compound & space group & case & lab value & theory & remark & result \\
\hline
TlInB2O6 & R-3 & -1% biaxial strain in the (11-20) plane & - & r²SCAN & - & hole mass (harmonic mean over directions) 1.405 m_e; energy relative to the unstrained cell 1.853 meV/atom; mean in-plane stress, positive in tension -2.405 GPa \\
Co3CuAl6 & P3m1 & - & - & MACE-MPA-0 (machine-learned potential) & - & elastic constant C44 77.56 GPa; Poisson's ratio (Hill average) 0.255; longitudinal speed of sound in a polycrystal 7.056 km/s; transverse speed of sound in a polycrystal 4.049 km/s; elastic Debye temperature 556.7 K \\
PtCoSn & C2/m & - & - & GGA-PBEsol & - & density of states within about 0.2 eV of the Fermi level 0.820 states/eV per atom; spin polarisation near the Fermi level -46.01 %; shear modulus (Hill average) 60.91 GPa; Young's modulus (Hill average) 164.2 GPa; largest spin moment on one atom 1.123 μB; Poisson's ratio (Hill average) 0.348 \\
Rb3Cs3Cd6AsP5 & P31m & -0.75% uniaxial strain along [1-100] & - & PET-OMAD-S (machine-learned potential) & - & volume 30.9 Å³ per atom \\
BeO & P42/mnm & - & BeO (P63mc): band gap = 10.5 eV (300 K, average over anisotropy) & GW (G0W0@PBEsol) & - & computed band gap 9.95 eV \\
cubic Cu3N & - & +0.8% biaxial strain in the (110) plane & unstrained Cu3N (Pm-3m): volume = 13.87 Å³/atom (diffraction) & PET-OMAD-S+D3(BJ) (machine-learned potential) & - & volume 13.1 Å³ per atom \\
K5CuBi2 & R-3m & - & - & r²SCAN & doubtful & hole mass (harmonic mean over directions) 0.920 m_e \\
Sr2CaI6 & C2/m & - & - & LDA & - & computed band gap 3.53 eV \\
LaPtPb2 & P4/nmm & - & - & r²SCAN & doubtful: it includes the strain energy of another functional's geometry & formation energy -0.72 eV per atom \\
CeFeGa2 & Cmcm & - & - & PET-OMat-S (machine-learned potential) & - & shear modulus (Hill average) 26.17 GPa; Young's modulus (Hill average) 70.17 GPa; Poisson's ratio (Hill average) 0.341; longitudinal speed of sound in a polycrystal 3.794 km/s; transverse speed of sound in a polycrystal 1.865 km/s; elastic Debye temperature 235.7 K \\
Fe6Co2Pt3Ni & Amm2 & +2.25% biaxial strain in the (100) plane, other dimensions held & - & GGA-PBEsol & doubtful & energy relative to the unstrained cell 15.87 meV/atom \\
W3S2Se2Te2 & P3m1 & at 0.5 GPa & - & rev-vdW-DF2 & - & hole mass (harmonic mean over directions) 1.064 m_e \\